According to GGA-PBE, BMgNaO3 [C2/c, no. 15] has a volume per atom of 10.6 A^3/atom. As measured, it has a volume of 10.02 Å³/atom (295 K, diffraction).
At the r2SCAN+rVV10 level, Ge2SeTe [P21/m, no. 11] (shear strain of +2.4% between the [010] and [100] directions) shows a total energy per atom referenced to zero strain of 2.406 meV atom⁻¹ and a shear stress of 1.242 GPa.
According to PET-OMat-S (machine-learned potential), Na6SiTe [P-6m2, no. 187] has a minimum optical phonon frequency ω_min at the Γ point (imaginary modes negative) of 30.54 cm^-1.
According to GGA-PBEsol, In3GaPAs3 [Pmm2] (-0.75% uniaxial strain along [100]) has a cell length a of 4.158 angstrom, a lattice constant b of 4.196 angstrom, a c lattice constant of 11.93 angstrom, a crystallographic density D_x of 5.342 g cm⁻³, an average nearest-neighbour interatomic distance of 2.542 angstrom and a shortest Ga–neighbor distance in the first coordination shell of 2.483 angstrom.
According to r²SCAN, FeO6Sr2Ti [Fm-3m, no. 225] has a cell length a of 7.687 angstrom, a crystallographic density D_x of 5.483 g cm⁻³, an average nearest-neighbour interatomic distance of 2.062 angstrom, a shortest O–neighbor distance in the first coordination shell of 1.890 angstrom and a maximum distance from O to its first-shell neighbors of 1.953 angstrom.
At the GGA-PBE level, Ga2InN4Sb [P-42m, no. 111] shows a crystallographic density D_x of 6.174 g cm⁻³, an average nearest-neighbour interatomic distance of 2.066 angstrom, a cell length a of 4.829 angstrom, a c lattice constant of 4.983 angstrom and a Sb-site bond length averaged over the 4 nearest neighbours of 2.249 angstrom.
According to GGA-PBEsol, CaO2 [I4/mmm, no. 139] has a minimum optical phonon frequency ω_min at the Γ point (imaginary modes negative) of -100.3 cm^-1, a one-third of the trace of the high-frequency dielectric tensor of 3.496 and an orientationally averaged refractive index in the long-wavelength limit of 1.870. Measurements on CaO2 (I4/mmm) find a refractive index of 1.895 (tetragonal, at 589 nm).
According to DFT-LDA, Ga2InSb3 [P3m1, no. 156] has a minimum optical phonon frequency ω_min at the Γ point (imaginary modes negative) of 33.40 cm^-1.
At the PBE+D3 level, Al3AsPSb [Imm2, no. 44] shows a volume per atom of 24.5 A^3/atom.
At the MACE-MPA-0 (machine-learned potential) level, CrMgO2 [P4/mmm, no. 123] (remark: not the ground state) shows a volume per atom of 11.5 A^3/atom.
At the MACE-MPA-0 (machine-learned potential) level, OSiTi2 [Cmmm, no. 65] (remark: doubtful: it relaxed to a cell whose proportions differ from the given one's by over 8%; without LO-TO splitting) shows a highest-frequency Γ mode without LO–TO splitting of 516 cm^-1.
At the PBE+D3(BJ) level, S3SeSn2 [P3m1, no. 156] (remark: doubtful: the gap is so narrow that the bands may be inverted) shows a conduction-band effective mass of 0.34 m₀.